DFT results

Task: estimate the DFT-PBEsol result for La2Y6Ag3Au (I4mm).
Answer: atomic volume 26 A^3/atom

Q: What does DFT-r2SCAN give for Ag2AsSe3(010) surface (#44) (slab thickness = 6.0 Å) (remark: doubtful)?
A: The density of states within about 0.2 eV of the Fermi energy is 0.349 states/eV per atom.

Task: estimate the r2SCAN+D4 result for the neutral point defect Cd_{Hg} in CdHgZn2Se4 (#1) (pure-element reservoirs, 32-atom supercell) (remark: doubtful: it includes the strain energy of another functional's geometry).
Answer: E_f -1.0 eV

Task: estimate the DFT-r2SCAN result for the neutral point defect v_{Pd} (site 3 of 4) in VPd9Zn2 (#123) (supercell size: 48 atoms).
Answer: average outward breathing displacement of the defect's nearest neighbours -0.041 angstrom and largest atomic shift in the host crystal 0.066 angstrom

Q: What does DFT-r2SCAN give for TaMoSi(100) surface (#62) (slab thickness = 3.4 Å)?
A: The work function is 3.8 eV.

Task: estimate the r2SCAN+SOC result for SnSi3 (P3m1).
Answer: density of states within about 0.4 eV of the Fermi energy 0.078 states/eV per atom

Task: estimate the r2SCAN+rVV10 result for the (010) surface of Bi2Se2Te (Immm) (8.7 Å film).
Answer: ionization potential 5.4 eV

Q: What does DFT (LDA) give for the point defect Br_{S} in Y4PSe2S (#10) (1 out of 4)?
A: The density of states within about 0.4 eV of the Fermi energy is 0.401 states/eV per atom.

Q: What does DFT-r2SCAN give for Sr3In4Ge2(110) surface (#12) (slab thickness = 4.3 Å)?
A: The ⟨dNN⟩ is 2.805 angstrom, the slab thickness between the outermost nuclei is 2.997 angstrom and the shortest interatomic distance d_min is 2.634 angstrom.

Task: estimate the DSH result for MgSeO4 (Pnma).
Answer: calculated widest DOS gap near the Fermi level EF 8.409 eV and calculated energy gap between occupied and unoccupied states 8.409 eV

Q: What does DFT-HSE06 give for CuGaOS (#14)?
A: The calculated Eg^dir is 1.172 eV.

Q: What does DFT (LDA) give for In3Sb2(10-10) surface (#164) (slab thickness = 8.5 Å)?
A: The calculated band gap is 0.0 eV.

Q: What does DFT-HSE06 give for LaNiCu2(11-20) surface (#160) (slab thickness = 6.2 Å) (remark: doubtful: it includes the strain energy of another functional's geometry)?
A: The surface formation energy is 1.2 J m⁻².

Q: What does DFT-r2SCAN give for the neutral point defect Mo_{Ti} in TiMoCo6 (#123) (pure-element reservoirs, 32-atom supercell)?
A: The E_f is 1.2 eV.

Task: estimate the DFT-HSE06 result for KCeSiS4 (#11) (remark: doubtful).
Answer: calculated widest DOS gap near the Fermi level EF 3.112 eV
In the lab, it shows an optical gap of 2.68 eV (powder, diffuse reflectance).

Task: estimate the DFT-HSE06 result for the (110) surface of Y5Ag (P4/mmm) (10.0 Å film).
Answer: density of states within about 0.2 eV of the Fermi energy 1.385 states/eV per atom

Task: estimate the SevenNet-l3i5 (machine-learned potential) result for Ni3Ag5 (#65).
Answer: K0 127 GPa

Task: estimate the DFT (LDA) result for the point defect P_{N} (next to 5 Ti and 1 Zr) in ordered Zr0.2Ti0.8N (#87) (1 out of 15).
Answer: density of states within about 0.4 eV of the Fermi energy 0.432 states/eV per atom

Task: estimate the AM05 result for La2C2N4ClF (#6).
Answer: hole effective mass (harmonic mean over directions) 3.572 mₑ

Task: estimate the DFT-HSE06 result for Hf3Fe2Ni (#123).
Answer: density of states within about 0.4 eV of the Fermi energy 0.504 states/eV per atom

Q: What does DFT-HSE06 give for MnSnSb2O8(010) surface (#65) (slab thickness = 10.2 Å) (remark: not the ground state)?
A: The net spin moment is 0.4 Bohr magnetons per atom.

Q: What does rMS-RPBEl give for SrMg2P2O8 (P-3)?
A: The electron effective mass m* is 0.51 mₑ.

Q: What does DFT-HSE06 give for AlGaP2Te4Se4 (P1) (remark: doubtful)?
A: The hole effective mass (harmonic mean over directions) is 0.505 mₑ.

Task: estimate the DFT-HSE06 result for TaNb4Mn5 (P4/mmm).
Answer: density of states within about 0.2 eV of the Fermi energy 0.215 states/eV per atom